Simulation summary

| Compound | Space group | System | Functional | Remark | Result | lab value |
|---|---|---|---|---|---|---|
| layered perovskite LiLaNb2O7 | I-4m2 | - | DFT-PBEsol | - | lattice parameter a 3.861 angstrom; cell length c 19.69 angstrom; mass per unit volume 5.019 g/cm3; avg. NN distance rNN 2.006 angstrom | - |
| Mn2Sb2Te5 | P-3m1 | spins alternating (10-11) planes | rev-vdW-DF2 | - | volume per atom 28.6 Å³ per atom | - |
| monoclinic Sc2AlGa3N6 | P2/m | - | DFT-PBEsol | - | enthalpy of formation -0.94 eV per atom | - |
| trigonal TiSiC2 | P3m1 | - | DFT-r2SCAN | - | volume per atom 11.7 Å³ per atom | - |
| orthorhombic ordered Hg0.5Zn0.5Se0.5Te0.5 | Amm2 | - | DFT-PBEsol | - | calculated energy band gap 0.00 eV | - |
| BaGeO3 | P63mc | - | rigid-ion Morse (force field) | doubtful | lowest zone-center optical phonon frequency (negative if imaginary) 43.25 cm^-1 | - |
| MgZnSiO4 | I212121 | +1.5% shear strain between [010] and [100] | PBEsol+D3 | doubtful | directionally averaged hole effective mass (harmonic mean) 3.247 m0 | - |
| rhombohedral Ga7P4As3 | R3m | - | GFN1-xTB (tight binding) | - | lowest zone-center optical phonon frequency (negative if imaginary) 33.88 cm^-1 | - |
| monoclinic Mn11NiO16 | P2 | - | PBE+U | - | lattice parameter a 6.331 angstrom; lattice constant b 8.174 angstrom; cell length c 6.365 angstrom; ∠(a, c) of the conventional cell 97.90 ° | - |
| orthorhombic ordered W0.5Mo0.5O3 | Imma | - | PBE0@PBE | - | calculated energy band gap 2.39 eV | - |
| trigonal Y3ScIn4Ga4N12 | P3m1 | - | DFT-PBEsol | - | lowest zone-center optical phonon frequency (negative if imaginary) 85.10 cm^-1 | - |
| tetragonal Fe5Co2PdNi2 | P4/mmm | uniaxial strain ε = +0.75% along [001] | DFT-PBE | - | density of states within about 0.2 eV of the Fermi energy 1.171 states/eV per atom; spin polarisation near the Fermi level -74.78 %; maximum site-projected spin moment 2.878 μB; uniaxial stress σ (positive in tension) 0.666 GPa | - |
| cubic antiperovskite Cu3PdN | - | - | DFT-PBEsol | - | volume per atom 11.2 Å³ per atom | - |
| cubic barium zirconate | Pm-3m | uniaxial strain ε = -2.4% along [111] | rigid-ion Morse (force field) | - | volume per atom 14.6 Å³ per atom | unstrained BaZrO3 (Pm-3m): volume 14.73 Å³/atom (diffraction) |
| tetragonal TiCu2Al | P4/mmm | - | EAM (force field) | - | lowest zone-center optical phonon frequency (negative if imaginary) 89.04 cm^-1 | - |
| tetragonal CoRu3AgCd3 | P4mm | - | WC | - | magnetic moment 0.32 μ_B/atom | - |
| Ti5Si3C | P63/mcm | - | DFT-PBEsol | - | volume per atom 13.5 Å³ per atom | - |
| In3GaSe3S | - | sheet, +2.4% biaxial strain in its plane | DFT-PBEsol | doubtful | ionization potential 5.84 eV | - |
| hexagonal Al2NP | P-6m2 | - | DFT (LDA) | without LO-TO splitting | highest phonon wavenumber at q = 0 (without LO–TO splitting) 721 cm^-1 | - |
| rhombohedral Li8HfO6 | R-3 | (11-20) in-plane biaxial strain of -2.4% | DFT-PBEsol | - | calculated direct band gap 5.780 eV | - |
| trigonal ordered Cd0.125Hg0.125Zn0.75S | P3m1 | - | Stillinger-Weber (force field) | - | modulus of rigidity (Hill average) 28.73 GPa; Hill-averaged Young's modulus 77.20 GPa; c11 124.5 GPa; c12 60.72 GPa; c13 60.68 GPa; c33 127.0 GPa | - |
| hexagonal ordered Hf0.375Zr0.625N | P-6m2 | uniaxial strain ε = -0.75% along [0001] | DFT-r2SCAN | - | volume per atom 11.8 Å³ per atom | - |
| trigonal ordered HgGa0.5Al0.5O2 | P-3m1 | - | SevenNet-l3i5 (machine-learned potential) | - | modulus of rigidity (Hill average) 37.60 GPa; Hill-averaged Young's modulus 102.8 GPa; c11 227.5 GPa; c12 99.03 GPa; c13 51.58 GPa; c33 297.9 GPa | - |
| lautite (CuAsS) | - | - | revTPSS | - | calculated energy band gap 0.00 eV | - |